DFT results

When SnIn3O6 [R-3] (compare: mixture) is calculated with GGA-PBEsol, the volume in PBEsol is 13.52 Å³ per atom and the formation energy in PBEsol is -1.554 eV per atom.
We ran GGA-PBEsol on rock-salt hafnium(III) nitride [Fm-3m] (compare: structure) and found that its volume in PBEsol is 11.40 Å³ per atom and its formation energy in PBEsol is -1.875 eV per atom. As measured, HfN (Fm-3m) has a volume of 11.53 Å³/atom (diffraction) and a formation enthalpy of -88.2 kcal/mol (B1, 298 K).
When HgGa2O4 [Fd-3m] (compare: mixture) is calculated with GGA-PBEsol, the volume in PBEsol is 11.75 Å³ per atom and the formation energy in PBEsol is -1.460 eV per atom.